First-principles data

compound  symmetry  lab value  functional  atomic volume [Å³/atom]
perovskite KTO  -  volume = 12.69 Å³/atom (298 K, diffraction)  r²SCAN+rVV10  13
spinel cadmium chromium selenide  #227  volume = 22.07 Å³/atom (diffraction)  PBE+U  23
In4Te3  Pnnm  volume = 31.62 Å³/atom (diffraction)  rev-vdW-DF2  33
tetragonal dimanganese antimonide  #129  volume = 18.17 Å³/atom (diffraction)  DFT-PBEsol  15
HgCl  I4/mmm  volume = 27.35 Å³/atom (diffraction)  r²SCAN+D3  27
cubic zirconium(IV) nitride  -  volume = 10.94 Å³/atom (diffraction)  DFT (r2SCAN)  11
tetragonal barium acetylide  #139  -  r²SCAN+D3  23
Pb4V2O4(Se2O5)(SeO3)4  Fdd2  volume = 15.07 Å³/atom (296 K, diffraction)  r²SCAN0  15
GdScS3  Pnma  volume = 21.24 Å³/atom (diffraction)  rev-vdW-DF2  21
orthorhombic perovskite strontium hafnate  #62  -  rVV10  14
cubic perovskite barium iridate  -  volume = 13.79 Å³/atom (diffraction)  r²SCAN+rVV10  13
RhSi  P21/c  volume = 13.04 Å³/atom (diffraction)  DFT (r2SCAN)  13
YbPO4  I41/amd  volume = 11.52 Å³/atom (diffraction)  optB88-vdW  12
pyrite-type nickel diselenide  -  volume = 17.67 Å³/atom (diffraction)  vdW-DF3-opt2  17
hexagonal Sc5Si3  #193  -  DFT (r2SCAN)  20
pyrite FeS2  Pa-3  volume = 13.24 Å³/atom (diffraction)  r²SCAN+D3  13
3C-silicon carbide  #216  volume = 10.35 Å³/atom (diffraction)  vdW-DF-cx  10
monoclinic Bi2CdS4  #12  -  DFT (r2SCAN)  25
ErSi  Cmcm  volume = 20.52 Å³/atom (diffraction)  LAK  21
c-boron arsenide  -  volume = 13.63 Å³/atom (diffraction)  BEEF-vdW  14
Fe2P-type Pd2Ge  -  -  optB88-vdW  15
triclinic Ce6Si4S17  #2  volume = 23.41 Å³/atom (diffraction)  RPBE  25
kesterite CZGS  #82  -  SCAN  18
wolframite-type magnesium tungsten oxide  -  volume = 10.98 Å³/atom (diffraction)  B3LYP  11
TiOBr  Pmmn  volume = 18.77 Å³/atom (diffraction)  BEEF-vdW  20
C15 HfV2  Fd-3m  volume = 16.80 Å³/atom (diffraction)  DFT-PBE  16
orthorhombic CsTbCdSe3  #63  volume = 31.23 Å³/atom (153 K, diffraction)  RPBE  35
bixbyite-type thulium sesquisulfide  -  volume = 24.35 Å³/atom (diffraction)  revTPSS  24
rock-salt magnesia  -  volume = 9.33 Å³/atom (diffraction)  B3LYP  9
Co4Nb2O9  P-3c1  volume = 10.96 Å³/atom (diffraction)  DFT-PBEsol  10
monoclinic barium orthotitanate  #14  volume = 17.65 Å³/atom (diffraction)  rev-vdW-DF2  18
colquiriite-type lithium strontium aluminum fluoride  -  -  AM05  13